Calculations on rock-salt hafnium(III) nitride [Fm-3m] (+2.25% (001) biaxial strain, out-of-plane dimension fixed) with MACE-MPA-0 (machine-learned potential) (remark: without LO-TO splitting) yield a highest zone-center phonon of 380 cm-1.
Measurements on unstrained SiC (3-layer polytype, F-43m) find a highest zone-centre phonon of 795 cm⁻¹ (Raman). With WC, we obtain for 2H-carborundum [P6_3mc] (ε = -1.5% along [0001], all other strain components zero) (remark: without LO-TO splitting) a highest zone-center phonon of 849 cm-1.
When Ge (P63/mmc) is measured, the highest zone-centre phonon is 299 cm⁻¹ (4-layer polytype, powder, Raman). With GFN1-xTB (tight binding), we obtain for hexagonal-diamond germanium (remark: without LO-TO splitting) a highest zone-center phonon of 232 cm-1.
With PBEsol, we obtain for ordered Sn0.5Ge0.25Si0.25 [P-4m2] (under 4.5 GPa) (remark: without LO-TO splitting) a highest zone-center phonon of 362 cm-1.
In experiments on Te (P3121), the highest zone-centre phonon is 141 cm⁻¹ (Raman at room temperature). With PBEsol+D3(BJ), we obtain for t-tellurium (remark: without LO-TO splitting) a highest zone-center phonon of 128 cm-1.
Calculations on TiMoN2 [P-3m1] (under 15 GPa) with PBE (remark: without LO-TO splitting) yield a highest zone-center phonon of 648 cm-1.
With MACE-MPA-0 (machine-learned potential), we obtain for Y2RhZn [P4/mmm] (-3% (001) biaxial strain) (remark: without LO-TO splitting) a highest zone-center phonon of 145 cm-1.
With CHGNet 0.3.0 (machine-learned potential), we obtain for delta-tungsten mononitride [P-6m2] (+1% (0001) biaxial strain) (remark: without LO-TO splitting) a highest zone-center phonon of 304 cm-1.
With PBEsol, we obtain for CuTiO2 [R-3m] (remark: without LO-TO splitting) a highest zone-center phonon of 682 cm-1.
Experiment gives SnS2 (P-3m1) a highest zone-centre phonon of 339 cm⁻¹ (single crystal, room-temperature far-infrared reflectivity). With PBEsol, we obtain for SnS2 (stannic sulfide) [P4_2/mnm] (remark: without LO-TO splitting) a highest zone-center phonon of 360 cm-1.
Calculations on cubic zirconium(III) nitride with PET-OMAD-S (machine-learned potential) (remark: without LO-TO splitting) yield a highest zone-center phonon of 504 cm-1.
Measurements on SiO2 (P42/mnm) at ambient pressure find a highest zone-centre phonon of 966.2 cm⁻¹ (Raman). Calculations on SiO2 [P6322] (at 8 GPa) with MACE-MPA-0 (machine-learned potential) (remark: without LO-TO splitting) yield a highest zone-center phonon of 1302 cm-1.
With MACE-MPA-0 (machine-learned potential), we obtain for Mg2PbP2 [P-4m2] (remark: without LO-TO splitting) a highest zone-center phonon of 247 cm-1.
With LDA, we obtain for In2AlAsSb2 [P3m1] (+1% (0001) biaxial strain) (remark: without LO-TO splitting) a highest zone-center phonon of 316 cm-1.
With EAM (force field), we obtain for Re (rhenium) [P6_3/mmc] (remark: without LO-TO splitting) a highest zone-center phonon of 247 cm-1.
Calculations on a 2D sheet of PtSe2 (platinum(IV) selenide) (+0.5% in-plane uniaxial strain perpendicular to the shortest lattice vector) with PET-OMAD-S (machine-learned potential) (remark: without LO-TO splitting) yield a highest zone-center phonon of 236 cm-1.